First-principles data

Compound, Space group, System, Functional, Result, observed
Mg3Sb2, "Pn-3m, cubic", -, PBEsol, volume 29 Å³/atom, Mg3Sb2 (P-3m1): volume 26.18 Å³/atom (diffraction)
CoLi8O6, "P63cm, hexagonal", -1% uniaxial strain along [0001], PBE, largest spin moment on one atom 0.707 μB, -